trigonal PdLi6K2 in No. 164 by r2SCAN -> magnetic moment 0.0 Bohr magnetons per atom
trigonal CdYNaF6 in No. 143 by r²SCAN+rVV10 -> computed bandgap energy 6.1 eV
tetragonal PtV in No. 123 by r²SCAN+rVV10 -> volume per atom 14 A^3/atom [experimental value: volume = 14.08 Å³/atom (diffraction)]
cubic BeRh2Si in No. 225 by r2SCAN -> enthalpy of formation -0.9 eV atom⁻¹
Na3PO4 in R3c, element: Na, temperature: 600, vacancies: 2 by PET-MAD corrected by r²SCAN, by classical dynamics -> log Na-ion conductivity (or upper bound) at 600 K with 2% Na vacancies -0.48 log₁₀ of S/cm, activation energy for Na diffusion with 2% Na vacancies from MD with a DFT-corrected potential 0.18 eV
orthorhombic CuDyBaTe3 in No. 63 by HSE06 (remark: 4f levels left out) -> computed bandgap energy 1.1 eV
orthorhombic InLuBaO4 in No. 62 by HSE06 -> computed minimum direct band gap 4.53 eV
PbAc2I2 in P-3m1 by rev-vdW-DF2 -> density ρ 6.90 g cm⁻³